- RhGa$_4$Al in I4/mcm: DFT (r2SCAN) bulk modulus 103 GPa
- ζ-Ti$_4$N$_3$: MACE-MPA-0 (machine-learned potential) (remark: doubtful: the cell is unstable against strain in DFT) bulk modulus 219 GPa
- ZrTi$_7$Se$_8$ in Cm: PET-MAD-S 1.6 (machine-learned potential) bulk modulus 97 GPa
- Ta$_3$Nb$_5$W$_6$ in Amm2: PET-MAD-S 1.6 (machine-learned potential) bulk modulus 161 GPa
- Hf$_4$Ir$_4$Co$_4$ZnIn$_3$ in P$\bar{4}$3m: PET-OMat-S (machine-learned potential) bulk modulus 171 GPa
- Mn$_2$SSe$_2$ in R$\bar{3}$m: r²SCAN+rVV10 bulk modulus 43 GPa
- Mn4Al3Zn in I4/mmm: DFT (PBEsol) bulk modulus 141 GPa
- CuInSeS in Cc: DFT-LDA bulk modulus 75 GPa
- BiSb3Te6 in Pm: PET-OMat-S+D3(BJ) (machine-learned potential) bulk modulus 30 GPa; vs experiment: BiSb3Te6 (alloy, R-3m): bulk modulus = 39 GPa (ultrasonic pulse-echo)
- In$_8$SeS$_7$ in R3m: MACE-MPA-0+D3(BJ) (machine-learned potential) bulk modulus 37 GPa
- SrIrCoO$_6$ in P312: DFT (r2SCAN) bulk modulus 108 GPa
- HfTi$_3$Cr$_2$Si$_4$ in Amm2: DFT (PBEsol) bulk modulus 175 GPa
- Mg$_2$Rh$_5$B$_4$ in Fmmm: DFT (PBEsol) bulk modulus 178 GPa
- TiW$_2$Al$_9$ in Fmmm: EAM (force field) bulk modulus 98 GPa
- Sr4Al3Ga3 in Amm2: PET-OMAD-S (machine-learned potential) bulk modulus 34 GPa
- TaW$_3$S$_2$Se$_6$ in P$\bar{6}$m2: rVV10 bulk modulus 52 GPa
- MgZnSiO4 in Cm: rigid-ion Morse (force field) bulk modulus 119 GPa
- Zn$_4$SeTe$_3$ in Cm: DFT (r2SCAN) bulk modulus 53 GPa
- CoPt$_3$ in Pmmm: hybrid DFT (HSE06) bulk modulus 225 GPa
- Ni3Co2Pt in Pm: EAM (force field) bulk modulus 188 GPa
- Ca6CuPd2Au3 in Cmmm: hybrid DFT (HSE06) bulk modulus 48 GPa
- Ga$_5$PAs$_4$ in Imm2: SevenNet-0 (machine-learned potential) bulk modulus 62 GPa
- Be$_3$HgTe$_4$ in P$\bar{4}$3m: MACE-MPA-0 (machine-learned potential) bulk modulus 62 GPa
- LuScNi$_2$Ga$_4$ in Amm2: hybrid DFT (HSE06) bulk modulus 112 GPa
- TiNb$_3$Mo$_5$ in Imm2: PET-MAD-S 1.6 (machine-learned potential) bulk modulus 152 GPa
- MoW$_2$Mn$_6$Si$_3$ in C2/m: DFT (PBEsol) bulk modulus 287 GPa
- Rh$_3$Cu$_3$S$_8$ in R$\bar{3}$m: DFT (PBEsol) bulk modulus 118 GPa
- Ag$_2$HgSiS$_4$ in Pmn2$_1$: PET-OMat-S (machine-learned potential) bulk modulus 53 GPa
- Ti3V2C5 in C2/m: GFN1-xTB (tight binding) bulk modulus 254 GPa
- SbAsP$_6$ in R3: PET-OMat-S (machine-learned potential) bulk modulus 32 GPa
- NbPtPd$_4$ in Cmmm: DFT (r2SCAN) bulk modulus 206 GPa
- Al$_4$Zr$_2$TiO$_{12}$ in R$\bar{3}$: rigid-ion Morse (force field) bulk modulus 247 GPa